Calculated properties

DFT (PBE) gives the (010) surface plane of orthorhombic Zr$_{3}$WRu$_{2}$Si$_{3}$ [Amm2] (17.8 Å film) a mean nearest-neighbour distance of 2.579 Å, a film thickness measured between the outermost atomic centers of 16.43 Å and a minimum interatomic distance of 2.406 Å.
rev-vdW-DF2 gives V$_\text{Re}^{×}$ in rhombohedral ReAg$_{2}$Cl$_{6}$ [R$\bar{3}$] (36-atom cell) a net magnetic moment of the simulation cell (spin only) of 5 μB and a largest atomic spin magnetic moment of 1.417 μB.
r2SCAN meta-GGA predicts that trigonal InGa$_{2}$Al$_{3}$N$_{6}$ [P3m1] has a calculated largest energy gap near the Fermi level of 1.480 eV and a calculated HOMO-LUMO energy gap ΔE$_{HL}$ of 1.480 eV.
DFT (PBEsol) gives InGaAl2N4(010) [Cm, no. 8] (4.8 Å film) a mean nearest-neighbour distance of 1.873 Å, a film thickness measured between the outermost atomic centers of 3.521 Å and a minimum interatomic distance of 1.806 Å.
PET-OMAD-S+D3(BJ) (machine-learned potential) predicts that the (11$\bar{2}$0) surface plane of trigonal YAgSe$_{2}$ [P3m1] (4.1 Å film) has a surface energy per unit area of 0.70 J m⁻².
SevenNet-l3i5 (machine-learned potential) predicts that rhombohedral Al$_{2}$O$_{3}$ [R$\bar{3}$] has a volume of 9.2 Å^3/atom. Measurements on Al2O3 (R-3c) find a volume of 8.47 Å³/atom (diffraction).
DFT (PBEsol) predicts that V$_\text{O}^{×}$ (site 2 of 2) in layered Li$_{2}$MnO$_{3}$ [C2/m] (36-atom cell, from the pure elements) has a ΔE$_{f}$ of 3.60 eV.
DFT (PBE) gives the (010) surface of HfTiSi2 [P21/m] (5.5 Å film) (remark: doubtful: it includes the strain energy of another functional's geometry) a surface energy per unit area of 1.90 J m⁻².